Computed values

We ran DFT-r2SCAN on Sn3GeSi10 [R3m] and found that its unit cell dimension a is 4.030 Å, its c-axis lattice parameter is 69.31 Å, its D_calc is 3.627 g cm⁻³ and its mean nearest-neighbor separation is 2.402 Å. We ran DFT-r2SCAN on In4HgSeTe2 [P2/m] (at 1 GPa) and found that its unit cell dimension a is 7.198 Å, its b-axis lattice constant is 4.306 Å, its c-axis lattice parameter is 7.571 Å, its D_calc is 7.448 g cm⁻³, its mean nearest-neighbor separation is 2.962 Å and its shortest Se nearest-neighbour distance is 2.903 Å. We ran DFT-PBEsol on GaAlN2 [R3m] and found that its unit cell dimension a is 3.140 Å, its c-axis lattice parameter is 30.76 Å, its D_calc is 4.732 g cm⁻³, its mean nearest-neighbor separation is 1.911 Å, its shortest Ga nearest-neighbour distance is 1.933 Å and its distance from Ga to its farthest first-shell neighbor is 1.959 Å. We ran DFT-HSE06 on chalcopyrite silver aluminum selenide [I-42d] and found that its unit cell dimension a is 6.011 Å, its c-axis lattice parameter is 10.98 Å, its D_calc is 4.901 g cm⁻³, its mean nearest-neighbor separation is 2.468 Å and its average distance from Se to its 4 nearest neighbors is 2.537 Å. Experimentally, AgAlSe2 (I-42d) has a = 5.968 Å and a density of 5.07 g/cm³ (chalcopyrite, X-ray). We ran DFT-r2SCAN on IrCuZnGa [I-4m2] and found that its unit cell dimension a is 3.816 Å, its c-axis lattice parameter is 7.298 Å, its D_calc is 12.21 g cm⁻³ and its mean nearest-neighbor separation is 2.640 Å. We ran r²SCAN+D3(BJ) on monoclinic As2Se3 [P21/c] (-2% uniaxial strain along [001]) and found that its unit cell dimension a is 4.387 Å, its b-axis lattice constant is 10.04 Å, its c-axis lattice parameter is 12.53 Å, its D_calc is 4.923 g cm⁻³, its mean nearest-neighbor separation is 2.401 Å and its shortest As nearest-neighbour distance is 2.391 Å. As measured, As2Se3 (P21/c) has a = 4.3, b = 9.94, c = 12.906 Å (X-ray diffraction, on the paper's own axes). As measured, unstrained As2Se3 (monoclinic, P21/c) has a density of 4.85 g/cm³ (single crystal, 293 K). We ran DFT-HSE06 on Ag3PS4 [Pmn21] (+0.5% biaxial strain in the (001) plane) and found that its unit cell dimension a is 7.790 Å, its b-axis lattice constant is 6.916 Å, its c-axis lattice parameter is 6.565 Å, its D_calc is 4.533 g cm⁻³, its mean nearest-neighbor separation is 2.241 Å and its shortest P nearest-neighbour distance is 2.047 Å. Measurements on Ag3PS4 (Pmn21) find a = 7.647, b = 6.858, c = 6.506 Å (diffraction, on the paper's own axes). When CaYC4 [Cmmm] (+1% uniaxial strain along [001]) is calculated with DFT-r2SCAN, the unit cell dimension a is 5.274 Å, the b-axis lattice constant is 6.257 Å, the c-axis lattice parameter is 5.334 Å, the D_calc is 3.341 g cm⁻³, the mean nearest-neighbor separation is 1.679 Å and the shortest Y nearest-neighbour distance is 2.488 Å. We ran DFT-HSE06 on Cs4ZnAs2 [R-3m] and found that its unit cell dimension a is 6.309 Å, its c-axis lattice parameter is 28.42 Å, its D_calc is 3.797 g cm⁻³, its mean nearest-neighbor separation is 3.105 Å and its average distance from As to the nearest atom is 2.311 Å. When AuBiOTe [Cmme] (at 3 GPa) is calculated with DFT-HSE06, the unit cell dimension a is 5.683 Å, the b-axis lattice constant is 5.734 Å, the c-axis lattice parameter is 10.27 Å, the D_calc is 10.91 g cm⁻³, the mean nearest-neighbor separation is 2.500 Å and the shortest O nearest-neighbour distance is 2.349 Å. When TaNb5S6 [P-31m] (+3% biaxial strain in the (0001) plane) is calculated with DFT-r2SCAN, the unit cell dimension a is 5.866 Å, the c-axis lattice parameter is 6.495 Å, the D_calc is 7.188 g cm⁻³, the mean nearest-neighbor separation is 2.535 Å, the shortest Nb nearest-neighbour distance is 2.538 Å and the distance from Nb to its farthest first-shell neighbor is 2.550 Å. We ran DFT-r2SCAN on YRh2Al2 [Fmmm] and found that its unit cell dimension a is 6.017 Å, its b-axis lattice constant is 6.020 Å, its c-axis lattice parameter is 9.844 Å, its D_calc is 6.495 g cm⁻³, its mean nearest-neighbor separation is 2.583 Å and its average distance from Al to its 5 nearest neighbors is 2.460 Å. We ran DFT-r2SCAN on YScAl2N4 [C2/m] (+2.4% biaxial strain in the (010) plane) and found that its unit cell dimension a is 10.42 Å, its b-axis lattice constant is 3.052 Å, its c-axis lattice parameter is 5.664 Å, its D_calc is 4.550 g cm⁻³, its mean nearest-neighbor separation is 2.107 Å and its shortest N nearest-neighbour distance is 2.045 Å. When rock-salt lead selenide [Fm-3m] is calculated with DFT-r2SCAN, the unit cell dimension a is 6.178 Å, the D_calc is 8.062 g cm⁻³, the mean nearest-neighbor separation is 3.089 Å and the average distance from Pb to its 6 nearest neighbors is 3.089 Å. Measurements on it find a = 6.127 Å (rock salt, 300 K, neutron powder diffraction) and a density of 8.1 g/cm³ (clausthalite, cubic, single crystal). When BaSrAl4S4Se4 [C222] (at 4 GPa) is calculated with DFT-HSE06, the unit cell dimension a is 5.983 Å, the b-axis lattice constant is 10.60 Å, the c-axis lattice parameter is 10.62 Å, the D_calc is 3.830 g cm⁻³ and the mean nearest-neighbor separation is 2.397 Å. We ran DFT-r2SCAN on Si5CGe4 [R3m] (-3% uniaxial strain along [0001]) and found that its unit cell dimension a is 3.798 Å, its c-axis lattice parameter is 44.98 Å, its D_calc is 3.928 g cm⁻³, its mean nearest-neighbor separation is 2.235 Å, its shortest Ge nearest-neighbour distance is 2.332 Å and its distance from Ge to its farthest first-shell neighbor is 2.347 Å. When TaRh [P4/mmm] is calculated with DFT-PBEsol, the unit cell dimension a is 2.834 Å, the c-axis lattice parameter is 3.826 Å, the D_calc is 15.34 g cm⁻³, the mean nearest-neighbor separation is 2.771 Å and the d_min(Rh–any atom) is 2.771 Å. We ran DFT-HSE06 on KTe (dipotassium ditelluride) [P6_3/mmc] and found that its unit cell dimension a is 5.626 Å, its c-axis lattice parameter is 12.48 Å, its D_calc is 3.237 g cm⁻³ and its mean nearest-neighbor separation is 3.199 Å. When it is measured, a = 5.654, c = 12.339 Å (diffraction). We ran r²SCAN+D3(BJ) on Zr3TiP2Se4 [Pm] and found that its unit cell dimension a is 6.376 Å, its b-axis lattice constant is 3.683 Å, its c-axis lattice parameter is 9.383 Å, its D_calc is 5.413 g cm⁻³, its mean nearest-neighbor separation is 2.597 Å and its lattice parameter β (conventional cell) is 103.1 °. We ran DFT-r2SCAN on cubic Laves phase TiCo2 and found that its unit cell dimension a is 6.578 Å, its D_calc is 7.735 g cm⁻³, its mean nearest-neighbor separation is 2.460 Å, its shortest Co nearest-neighbour distance is 2.326 Å and its distance from Co to its farthest first-shell neighbor is 2.326 Å. In experiments on TiCo2 (Fd-3m), a = 6.69 Å (MgCu2 type (C15)). We ran DFT-HSE06 on CsRbCaBrI3 [Imm2] and found that its unit cell dimension a is 5.691 Å, its b-axis lattice constant is 6.140 Å, its c-axis lattice parameter is 19.18 Å, its D_calc is 3.563 g cm⁻³ and its mean nearest-neighbor separation is 3.221 Å. When NbOBr2I [C2/m] is calculated with r²SCAN+D3(BJ), the unit cell dimension a is 14.03 Å, the b-axis lattice constant is 3.833 Å, the c-axis lattice parameter is 12.07 Å, the D_calc is 4.696 g cm⁻³, the mean nearest-neighbor separation is 2.331 Å and the lattice parameter β (conventional cell) is 120.5 °. When Mg2PbSiPAs3 [P1] is calculated with DFT-r2SCAN, the unit cell dimension a is 5.950 Å, the b-axis lattice constant is 5.988 Å, the c-axis lattice parameter is 7.088 Å, the D_calc is 4.391 g cm⁻³, the mean nearest-neighbor separation is 2.416 Å and the average distance from Mg to its 4 nearest neighbors is 2.605 Å. When TiRu3O8 [Immm] is calculated with DFT-r2SCAN, the unit cell dimension a is 5.883 Å, the b-axis lattice constant is 6.537 Å, the c-axis lattice parameter is 6.540 Å, the D_calc is 6.326 g cm⁻³ and the mean nearest-neighbor separation is 1.929 Å.